DFT results

Calculations on TaV₂ (Cmcm) with r²SCAN+SOC yield an atomic volume of 14.9 Å³/atom. When TaV2 (Fd-3m) is measured, the volume is 15.29 Å³/atom (diffraction).
With DFT (LDA), we obtain for Fe₂Co (Cmmm) an average DOS within approximately ±0.2 eV of the Fermi level of 0.818 states/eV per atom, a spin polarization around the Fermi energy of -15.00 % and a maximum local spin moment of 2.512 μ_B.
With DFT (r2SCAN), we obtain for Ru₂GaP (P4/mmm) a room-temperature resistivity of 7.2 μΩ-cm.
Calculations on SrPdAuSi2 (I-4m2) (-1.2% uniaxial strain along [110]) with DFT-PBEsol (remark: without LO-TO splitting) yield a highest Γ-point phonon frequency of 355 cm-1.
Calculations on LiThNSe (R-3m) with r²SCAN+D4 yield a computed minimum direct band gap of 2.297 eV.
With HSE06+D3(BJ), we obtain for OsOCl₂ (Immm) a computed band gap Eg of 0.00 eV.
Calculations on HfPt3S8 (P-3m1) (+3% biaxial strain in the (0001) plane, other dimensions held) with r²SCAN+D3(BJ) (remark: without LO-TO splitting) yield a highest Γ-point phonon frequency of 333 cm-1.
Calculations on Ba₂Pt₃ (P3̄m1) with DFT-PBEsol yield an average DOS within approximately ±0.4 eV of the Fermi level of 0.715 states/eV per atom, a Voigt–Reuss–Hill shear modulus of 15.18 GPa, a Young's modulus (Voigt–Reuss–Hill average) of 39.32 GPa, an elastic modulus C11 of 133.3 GPa, an elastic modulus C12 of 42.94 GPa and an elastic modulus C13 of 2.61 GPa.
With PBEsol+D3(BJ), we obtain for H₅NCl₂ (Imm2) a Voigt–Reuss–Hill shear modulus of 5.77 GPa, a Young's modulus (Voigt–Reuss–Hill average) of 15.55 GPa and a Poisson's ratio (Hill) of 0.347.
Calculations on K₂WO₄ (I4̄2m) with hybrid DFT (HSE06) yield an atomic volume of 26.2 Å³/atom. In the lab, K2WO4 (C2/m) shows a volume of 18.36 Å³/atom (diffraction).
With DFT (r2SCAN), we obtain for Cd₂MgHg₂ZnS₆ (Cm) (-1% biaxial strain in the (001) plane) a maximum first-shell Hg–neighbour separation r_max of 2.577 angstrom and an out-of-plane strain normal to (001) of 1.166 %.
With DFT-PBEsol, we obtain for Gd₆TeO₁₂ (R3̄) a formation energy of -3.13 eV/atom.
With MACE-MPA-0 (machine-learned potential), we obtain for Mg₂LaNbO₆ (R3) an atomic volume of 12.5 Å³/atom.
Calculations on MgSn₃ (Pm3̄m) with WC yield a computed band gap Eg of 0.00 eV.
With optB86b-vdW, we obtain for ScGe2SbSeS4 (Cm) (remark: doubtful: it includes the strain energy of another functional's geometry) a formation energy of -0.77 eV/atom.
With DFT-PBEsol, we obtain for Ni2In2SnSb (P-4m2) (on the lattice of Au2In2SnSb) a ρab (phonon-limited, 300 K) of 43.40 μΩ-cm, a phonon-limited resistivity along the c axis at 300 K of 59.83 μΩ-cm, an electron-phonon coupling constant λ of 0.735 and a mean free path of electrons at 300 K of 3.823 nm.
With DFT-PBEsol, we obtain for MoAlN₂ (I4₁/amd) an atomic volume of 9.2 Å³/atom.
Calculations on MgTe (F4̄3m) (+6.75% shear strain between [001] and [110]) with mTASK yield a computed band gap Eg of 4.55 eV. In experiments on unstrained MgTe (F-43m), the band gap is 3.67 eV (2 K).
With vdW-DF3-opt1, we obtain for KNaHgTe2 (I-4m2) (remark: doubtful: the gap is so narrow that the bands may be crossed or inverted) a computed minimum direct band gap of 0.074 eV.
Calculations on Mn2B2Si (Cmmm) (-0.8% biaxial strain in the (001) plane) with PET-OMat-S (machine-learned potential) yield a lowest zone-centre optic mode frequency (negative when imaginary) of 205.6 cm-1.
Calculations on PtPd (I4₁/amd) with DFT-PBEsol yield an average DOS within approximately ±0.2 eV of the Fermi level of 1.912 states/eV per atom, a Fermi velocity averaged over the Fermi surface of 2.904 10⁵ m/s, a direction-averaged Drude plasma frequency of 6.602 eV, a free-carrier plasma energy in the ab plane of 6.932 eV, an unscreened plasma frequency along c of 5.888 eV and a mean ρ0 × λ over crystal directions of 4.438 10⁻¹⁶ Ω m².
Calculations on TiMo₃ (Immm) with DFT-PBEsol yield an average DOS within approximately ±0.4 eV of the Fermi level of 0.775 states/eV per atom and a maximum zone-centre phonon frequency ω_max of the modelled cell of 299.3 cm-1.
With HISS+SOC, we obtain for Bi3SbO2Se4 (Cm) a computed minimum direct band gap of 1.132 eV.
With DFT-PBEsol, we obtain for VPbO₂ (R3̄m) (+3% uniaxial strain along [1-100], other dimensions held) (remark: without LO-TO splitting) a highest Γ-point phonon frequency of 472 cm-1.